First-principles data

crystal	space group	observed	theory	remark	result
ScAcS3	Pnma	-	r2SCAN+rVV10	-	magnetization M 0.00 μB per atom
Nd5Fe4Ni15B6	P6/mmm	-	r2SCAN	-	formation enthalpy -0.31 eV per atom
technetium	Im-3m	Tc (P63/mmc): volume 14.30 Å³/atom (diffraction)	r2SCAN	-	mean atomic volume 14.4 Å³/atom
lithium gallium disulfide	P3₁21	-	r2SCAN+rVV10	-	magnetization M 0.00 μB per atom
CeCo₄B	P6/mmm	volume 12.53 Å³/atom (diffraction)	PBE	-	mean atomic volume 12.4 Å³/atom
Rb₂Ag₂F₉	Cm	-	r2SCAN	the magnetic order is undecided	magnetization M 0.08 μB per atom
GdNi₂As₂	I4/mmm	-	r2SCAN	-	magnetization M 0.00 μB per atom
(H₃O)₂KAl₃F₁₂	R-3m	-	r2SCAN+rVV10	-	mass per unit volume 2.12 g/cm³; decomposition energy (negative if stable) 29 meV/atom; E_coh 4.54 eV per atom
TlAgTe	R-3m	-	r2SCAN+rVV10	-	magnetization M 0.00 μB per atom
BaP₄	P4₂/nmc	-	r2SCAN+rVV10	-	mean atomic volume 30.1 Å³/atom
K₃Cu₃As₂	R-3m	-	HSE06	-	computed Eg (direct) 2.03 eV; mass per unit volume 3.75 g/cm³; decomposition energy (negative if stable) -46 meV/atom
CuMnP₂S₆	C2	-	r2SCAN+rVV10	-	mean atomic volume 19.7 Å³/atom
(ClO₂F)₂(Cl₂)(ClF₃)₂	P-1	-	r2SCAN+rVV10	-	mass per unit volume 2.36 g/cm³; decomposition energy (negative if stable) 16 meV/atom; E_coh 1.94 eV per atom
CsLiHg₂S₃	P222₁	-	r2SCAN	-	mean atomic volume 26.3 Å³/atom
Fr₂PdBr₂Cl₂	Cmmm	-	r2SCAN+rVV10	-	computed band gap 1.76 eV
PrTmF₆	Fm-3m	-	PBE	-	mean atomic volume 22.4 Å³/atom